Computed values

| Formula | Symmetry | System | experimental value | Method | Remark | Result |
|---|---|---|---|---|---|---|
| cesium strontium zinc bromide Cs2SrZnBr6 | Fm-3m | - | - | GGA-PBEsol | - | shear modulus (Hill average) 10.46 GPa; Young's modulus (Hill average) 27.59 GPa; elastic constant C11 44.13 GPa; elastic constant C12 16.00 GPa; elastic constant C44 8.57 GPa |
| ScInN2 | I41/amd | +1.5% biaxial strain in the (001) plane | - | PET-MAD-S 1.6+D3(BJ) (machine-learned potential) | - | volume 12 Å³ per atom |
| InGa7As8 | R3m | on the lattice of InGa7P8 | - | r²SCAN | - | mean distance to the nearest neighbour 2.371 Å; mean distance from the As site to its 4 nearest neighbours 2.387 Å |
| titanium lead silicide Ti10PbSi | C2/m | - | - | r²SCAN | without LO-TO splitting | highest zone-center phonon 291 cm⁻¹ |
| WC-type molybdenum mononitride | - | [1-100]–[11-20] shear strain: +1.5% | - | r²SCAN | - | density of states within about 0.2 eV of the Fermi level 0.534 states/eV per atom; mean Fermi velocity 6.442 10⁵ m/s; energy relative to the unstrained cell 1.634 meV/atom; shear stress 3.483 GPa |
| NbFeSb | F-43m | - | band gap = 0.41 eV (room-temperature FTIR reflectance) | HSE | - | calculated band gap 1.3 eV |
| ordered SnZnSe1.5Te0.5 | C2 | - | - | vdW-DF | doubtful: it relaxed to a cell whose proportions differ from the given one's by over 8% | electron effective mass 0.31 electron masses |
| As4GaSb3 | P-3m1 | at the lattice parameters of GaAl3As4 | - | r²SCAN | without LO-TO splitting | highest zone-center phonon 246 cm⁻¹ |
| cesium silver chloride Cs2AgCl7 | I4/mmm | - | - | GGA-PBEsol | - | shear modulus (Hill average) 6.27 GPa; Young's modulus (Hill average) 16.49 GPa; elastic constant C11 23.66 GPa; elastic constant C12 18.87 GPa; elastic constant C13 2.92 GPa |
| Ir2Hg5 | C2/m | - | - | PET-OMAD-S (machine-learned potential) | - | volume 22 Å³ per atom |
| CaAgYZn | P4mm | - | - | PET-OMat-S (machine-learned potential) | - | elastic constant C44 29.38 GPa; Poisson's ratio (Hill average) 0.262; longitudinal speed of sound in a polycrystal 3.917 km/s; transverse speed of sound in a polycrystal 2.223 km/s; elastic Debye temperature 253.8 K |
| ordered LaAu2Zn1.5Cd0.5 | C222 | - | - | OFR2 | - | density of states within about 0.4 eV of the Fermi level 0.544 states/eV per atom |